Calculated properties

Crystal, Symmetry, Case, observed, Theory, Remark, Result
Ta3NbO10, Pmm2, -, -, r²SCAN, -, mean atomic volume 12.5 Å^3/atom
barium titanium tin oxide (Ba2TiSnO6), "P4/mmm, No. 123", -2.4% biaxial strain in the (100) plane, -, GGA-PBE, -, mean atomic volume 13.4 Å^3/atom
PrN, Fm-3m, +0.5% biaxial strain in the (001) plane, -, SevenNet-0 (machine-learned potential), -, lowest optical-branch frequency at the BZ center (negative for an imaginary mode) 156.9 1/cm
HfZrO4, P-4m2, +1.6% uniaxial strain along [110], -, GGA-PBE, doubtful, lowest optical-branch frequency at the BZ center (negative for an imaginary mode) 14.95 1/cm
iron manganese platinum boride (Fe2MnPtB4), "Pm, No. 6", -, -, GGA-PBEsol, -, net magnetic moment μ 0.44 μB per atom
rutile-type tungsten dioxide, -, -, WO2 (P21/c): volume 11.09 Å³/atom (diffraction), GGA-PBE, -, mean atomic volume 11.3 Å^3/atom
Pt-Ni-Al compound PtNiAl4, "I422, No. 97", -, -, EAM (force field), -, mean atomic volume 16.1 Å^3/atom
In5GaAs6, Cm, -, -, r²SCAN, -, enthalpy of formation -0.39 eV atom⁻¹